Simulation summary

* Cs2Hg6S7 in P42nm, tetragonal: HSEsol mean atomic volume 28 Å^3/atom; vs observed: volume 27.62 Å³/atom (215 K, diffraction)
* YCuTe2 in R3m, rhombohedral: r²SCAN mean atomic volume 29 Å^3/atom
* LuAgF4 in P-6: HSE06 mean atomic volume 13 Å^3/atom
* PbMgGe2O6 in C2/m, monoclinic: r2SCAN+rVV10 formation energy -2.0 eV atom⁻¹
* LiAl2SbO6 in R3, rhombohedral: r²SCAN mass density 4.92 g cm⁻³, energy relative to competing phases 40 meV per atom
* Ni4Zn3Al in Im-3m, cubic: PBE magnetic moment per atom 0.0 μB/atom
* MnNiBe in P-62m, hexagonal: a learned potential, which relaxed it where DFT didn't MLFF-relaxed volume 10.66 Å^3/atom, formation energy after relaxation with a machine-learned potential only -0.205 eV atom⁻¹, energy above the convex hull after relaxation with a machine-learned potential alone 104 meV per atom
* LuBiCl6 in C2, monoclinic: HSE06 calculated E_g (direct) 5.05 eV
* La2YTiO6 in P21/c, monoclinic: r²SCAN maximum atomic magnetic moment μ_max 0.62 μ_B, net magnetization 0.08 T, energy by which FM order is favored over the best competing order 1 meV per magnetic atom
* Sn5As2Te8 in P-3m1, trigonal: r2SCAN+rVV10 mass density 6.46 g cm⁻³, energy relative to competing phases 31 meV per atom, cohesive energy per atom 3.06 eV atom⁻¹, N(E_F) 0.06 per eV per atom
* Ca2Pr7Cu2Bi9 in P-3, trigonal: PBE mean atomic volume 33 Å^3/atom
* Mg2NiMnO4 in Cc: r2SCAN+U calculated E_g (direct) 2.88 eV